Calculated properties

C5P4 (R3c) | r2SCAN+D3(BJ) | volume: 21.6 A^3/atom
ordered GaAs₀.₅Sb₀.₅ (P4̄m2), (001) plane strained biaxially by +2.25% | r²SCAN | volume: 26.3 A^3/atom
Pb₂SnSTe₂ (P3m1) | r²SCAN | volume: 31.4 A^3/atom
SiGe₄C (P3m1), P = 6 GPa | vdW-DF3-opt2 | volume: 17.8 A^3/atom
SrCu₂Si₂ (strontium copper silicide) (I4/mmm) | PET-OMat-S (machine-learned potential) | volume: 17.4 A^3/atom; vs measured: volume 17.64 Å³/atom (diffraction)
intermetallic MoRh (P6̄m2) | PET-OMAD-S (machine-learned potential) | volume: 14.3 A^3/atom
intermetallic Pt₅In (P6̄2m), (0001) plane strained biaxially by +1.6% | mBEEF | volume: 15.6 A^3/atom
TlKHgTe (thallium potassium mercury telluride) (F4̄3m) | r²SCAN | volume: 34.0 A^3/atom
MnPt (P4/mmm) | HSE | volume: 15.2 A^3/atom; vs measured: volume 14.66 Å³/atom (diffraction)
LaHfP₂ (lanthanum hafnium phosphide) (R3̄m) | PET-MAD-S 1.6 (machine-learned potential) | volume: 22.0 A^3/atom
CsSnSe₃ (cesium tin selenide) (P1̄) | r²SCAN | volume: 36.4 A^3/atom
LiIn₃P₂Se₂ (P4̄m2) | MACE-MPA-0 (machine-learned potential) | volume: 26.8 A^3/atom
ordered LiTaSe₀.₅S₁.₅ (P3m1), [11̄00] axis strained uniaxially by +1.5% | r²SCAN | volume: 16.4 A^3/atom
intermetallic AuSn₂In (P4/mmm) | PET-OMAD-S (machine-learned potential) | volume: 23.4 A^3/atom
CsNa2LaCl6 (R3) | r²SCAN | volume: 30.8 A^3/atom
intermetallic Sc₂ZnIn (Fm3̄m) | BEEF-vdW | volume: 21.0 A^3/atom
HfZrSnSe₅Te (Cm) | r2SCAN+rVV10+SOC | volume: 27.3 A^3/atom
In₂ZnSnN₄ (indium zinc tin nitride) (Pm) | GGA-PBEsol | volume: 14.5 A^3/atom
Ni₂PdSi₂ (nickel palladium silicide) (P4/mbm) | SevenNet-0 (machine-learned potential) | volume: 12.3 A^3/atom
intermetallic Au₂CuAl (Cmmm) | r2SCAN+SOC | volume: 15.1 A^3/atom
B-Ta₂O₅ (C2/c), P = 9 GPa | GGA-PBEsol | volume: 11.2 A^3/atom; vs measured: Ta2O5 (Pmmm) at ambient pressure: volume 12.73 Å³/atom (diffraction)
Sn₆Se₂Te₃S (C2) | r²SCAN | volume: 30.1 A^3/atom
Ag2GeS3 (Cc), -0.5% biaxial strain in the (010) plane | r²SCAN | volume: 22.1 A^3/atom; vs measured: unstrained Ag2GeS3 (Cmc21): volume 22.06 Å³/atom (diffraction)
cubic BAs | r²SCAN | volume: 13.7 A^3/atom; vs measured: volume 13.63 Å³/atom (diffraction)
Si3C (P-3m1), +2% uniaxial strain along [11-20] | CHGNet 0.3.0 (machine-learned potential) (remark: doubtful: it relaxed to a cell whose proportions differ from the given one's by over 8%) | volume: 14.1 A^3/atom
CdS (cadmium sulfide) (P4₂/mnm), [110] axis strained uniaxially by -2.4% | r²SCAN | volume: 26.4 A^3/atom; vs measured: unstrained CdS (F-43m): volume 24.81 Å³/atom (diffraction)
Cu3Sc3SiSe8 (P-4), -3.6% biaxial strain in the (001) plane | HSE | volume: 24.5 A^3/atom
ZrNiSi₂ (zirconium nickel silicide) (P4mm) | GGA-PBEsol | volume: 14.6 A^3/atom
FrK₄Br₅ (francium potassium bromide) (Immm) | GGA-PBEsol | volume: 38.3 A^3/atom
ordered Sn₀.₅Ge₀.₅Si₄C (Cm) | r²SCAN | volume: 18.0 A^3/atom
Al₅Bi₂AsSe₃ (Pmm2) | PBEsol+D3(BJ) | volume: 26.6 A^3/atom
YCu₅As (yttrium copper arsenide) (P4/mmm) | r²SCAN | volume: 16.0 A^3/atom